Calculated properties

rutile TiO2 (space group P42/mnm), -1.5% biaxial strain in the (001) plane; GFN1-xTB (tight binding); volume 9.1 A^3/atom [experiment: unstrained TiO2 (P42/mnm): volume = 10.39 Å³/atom (300 K, diffraction)]
AlInMnNi (space group No. 123), under biaxial strain of +1% in the (001) plane; r2SCAN meta-GGA; magnetization M 0.80 Bohr magnetons per atom
MgZnCl4 (space group No. 12), biaxially strained by +3.6% in the (100) plane, cell otherwise fixed; DFT-LDA (remark: doubtful); hole conductivity effective mass (directional harmonic mean) 1.268 m_e
Mg4SeTe3 (space group No. 156), under biaxial strain of -1.5% in the (0001) plane; DFT-LDA; ε_⊥ (normal to the (0001) plane) 1.419 %
Ti3MoN2 (space group No. 44), -1.5% axial strain in the [010] direction; DFT-LDA; density of states within about 0.2 eV of the Fermi energy 0.655 states/eV per atom; E_strained − E_unstrained 2.870 meV per atom; uniaxial stress (+ tensile, − compressive) -5.261 GPa
Al2MnNi (space group No. 123); PET-OMat-S (machine-learned potential); E_f -0.48 eV atom⁻¹
In2GaAlSb4 (space group No. 8), under biaxial strain of +3% in the (001) plane; DFT (PBE); longest Al–X distance (X = first-shell neighbor) 2.767 Å; ε_⊥ (normal to the (001) plane) -2.354 %
Ru2PtNiGe4 (space group No. 6), under biaxial strain of +1.6% in the (001) plane; MACE-MPA-0+D3(BJ) (machine-learned potential); E_strained − E_unstrained 5.543 meV per atom; average in-plane stress (tensile positive) 3.651 GPa
Nb2CoNi (space group No. 47); DFT (PBE); density of states within about 0.2 eV of the Fermi energy 1.074 states/eV per atom; mean Fermi velocity ⟨v_F⟩ 3.643 10⁵ m/s
zincblende CdTe (space group No. 216); DFT (PBE); volume 36.4 A^3/atom [experiment: volume = 34.01 Å³/atom (diffraction)]
HfSiO4 (space group No. 164); PBE+U; hole conductivity effective mass (directional harmonic mean) 1.374 m_e
FeTi2Te3Se (space group Cm); DFT (PBE) (remark: doubtful: it includes the strain energy of another functional's geometry); E_f -0.56 eV atom⁻¹
Pb5SSe4 (space group No. 139), under biaxial strain of -2.25% in the (110) plane; DFT (PBEsol); ε_⊥ (normal to the (110) plane) 0.351 %
Ge3SiO8 (space group No. 10), +0.8% axial strain in the [001] direction; DFT (PBE); E_strained − E_unstrained 0.307 meV per atom; uniaxial stress (+ tensile, − compressive) 1.575 GPa
Cd3SeTe2 (space group No. 164); DFT (PBE); density of states within about 0.2 eV of the Fermi energy 0.333 states/eV per atom
SnS (space group Fm-3m), on the lattice of PbS; PET-MAD-S 1.6 (machine-learned potential); bulk modulus B 40 GPa [experiment: unstrained SnS (alpha): bulk modulus = 36.6 GPa]
RuCoSi4 (space group R-3m), at 20 GPa; LAK; theoretical band gap E_g 0.00 eV
GeSSe, sheet; DFT (PBEsol) (remark: doubtful); ionization potential 5.60 eV
NbRe2 (space group P-3m1); DFT (PBEsol); density of states within about 0.2 eV of the Fermi energy 0.816 states/eV per atom; mean Fermi velocity ⟨v_F⟩ 5.266 10⁵ m/s
Cs2GeSe3 (space group No. 12); MACE-MPA-0+D3(BJ) (machine-learned potential); E_f -0.94 eV atom⁻¹
wolframite InNbO4; HSE06 hybrid DFT; theoretical band gap E_g 4.81 eV
wurtzite InSb (space group No. 186), under biaxial strain of +2.4% in the (11-20) plane; rSCAN; E_strained − E_unstrained 9.868 meV per atom; average in-plane stress (tensile positive) 1.878 GPa
YSb (space group No. 225), at the lattice parameters of YAs; DFT (PBE); density of states within about 0.2 eV of the Fermi energy 0.155 states/eV per atom; mean Fermi velocity ⟨v_F⟩ 8.349 10⁵ m/s
rocksalt GeS (space group No. 225); DFT (PBE); volume 20.0 A^3/atom [experiment: GeS (Pnma): volume = 20.54 Å³/atom (diffraction)]
MnNi2Si (space group No. 123); PET-OMat-S (machine-learned potential); energy difference ΔE with respect to the Fm-3m ordered configuration 88.08 meV per atom
Na2Sb2O3Se (space group No. 44); MACE-MPA-0 (machine-learned potential); E_f -1.21 eV atom⁻¹
B3N2P (space group No. 44), +0.8% axial strain in the [100] direction; r2SCAN meta-GGA; theoretical minimum direct band gap 1.134 eV
Fe2CoNi (space group No. 123), -2.25% axial strain in the [100] direction; DFT-LDA; DOS at E_F 1.314 states/eV per atom; mean Fermi velocity ⟨v_F⟩ 2.673 10⁵ m/s; spin polarisation of the electronic states near the Fermi level -9.36 %; largest single-site spin moment (m_max) 2.349 μB
Ta2TiVC4 (space group No. 10); DFT (PBEsol); E_f -0.71 eV atom⁻¹
ZrCo6Ge3Si3 (space group No. 187); DFT (PBEsol); volume 12.3 A^3/atom
CoAl2 (space group No. 63), at the lattice parameters of TiAl2; DFT (PBEsol); density of states within about 0.2 eV of the Fermi energy 0.575 states/eV per atom; orientationally averaged unscreened plasma frequency 3.877 eV; orientation-averaged ρλ product 13.56 10⁻¹⁶ Ω m²
MnS (space group P63/mmc), at 2 GPa; r2SCAN meta-GGA; magnetization M 1.39 Bohr magnetons per atom